Computed values

When hexagonal SrNiSb [P-6m2] is calculated with linear response in PBEsol, the λ$_{ep}$ is 0.30.
When cubic AgCdSb [F-43m] is calculated with linear response in PBEsol, the λ$_{ep}$ is 0.65.
When Li2MgTl [F-43m] is calculated with linear response in r2SCAN, the λ$_{ep}$ is 0.39.
When CaOs2Si2 [I4/mmm] is calculated with linear response in PBEsol, the λ$_{ep}$ is 0.26.
We ran linear response in PBEsol on LiGa2Al [P4/mmm] and found that its λ$_{ep}$ is 0.54.
We ran linear response in PBEsol on TaWSe2S2 [P-6m2] and found that its λ$_{ep}$ is 0.94.
We ran linear response in PBEsol on Nb3N4 [P-6m2] and found that its λ$_{ep}$ is 0.65.
When tetragonal SrPtSi$_3$ [I4mm] is calculated with linear response in PBEsol, the λ$_{ep}$ is 0.44.
When β-brass (CuZn) is calculated with linear response in PBEsol, the λ$_{ep}$ is 0.31.
When tetragonal TiCuAl$_2$ [P4/mmm] is calculated with linear response in PBEsol, the λ$_{ep}$ is 0.22.
When tetragonal Ba$_4$AuHgSb$_2$ [P4/mmm] is calculated with linear response in PBEsol, the λ$_{ep}$ is 0.78.
When trigonal KAuGeH [P3m1] is calculated with linear response in PBEsol, the λ$_{ep}$ is 0.62.
We ran linear response in r2SCAN on tetragonal Ba$_2$ZrNb$_4$O$_9$ [P4/mmm] and found that its λ$_{ep}$ is 0.23.
When Sc2MgTl [Fm-3m] is calculated with linear response in PBEsol, the λ$_{ep}$ is 0.19.
We ran linear response in PBEsol on trigonal RaAcIrPt [P3m1] and found that its λ$_{ep}$ is 0.18.
We ran linear response in PBEsol on LaPtSi [I41md] and found that its λ$_{ep}$ is 0.84. Experimentally, LaPtSi (I41md) has an electron–phonon coupling constant of 0.54 (polycrystal, by McMillan's formula, McMillan formula from Tc and Debye temperature).
We ran linear response in PBEsol on tetragonal Zr$_2$Be [I4/mcm] and found that its λ$_{ep}$ is 0.87.
We ran linear response in PBEsol on RaAu2 [P6/mmm] and found that its λ$_{ep}$ is 0.26.
When NaSnTe2 [R-3m] is calculated with linear response in PBEsol, the λ$_{ep}$ is 0.50.
When cubic Hf$_3$TiC$_3$N [Pm-3m] is calculated with linear response in PBEsol, the λ$_{ep}$ is 0.37.
We ran linear response in PBEsol on cubic LiScIrAl [F-43m] and found that its λ$_{ep}$ is 0.42.
We ran linear response in PBEsol on orthorhombic HfPd$_5$ [Cmmm] and found that its λ$_{ep}$ is 0.10.
We ran linear response in PBEsol on tetragonal LaRu$_2$Ga$_2$B [P4/mmm] and found that its λ$_{ep}$ is 0.15.
When cubic LiRh$_2$P [Fm-3m] is calculated with linear response in PBEsol, the λ$_{ep}$ is 0.28.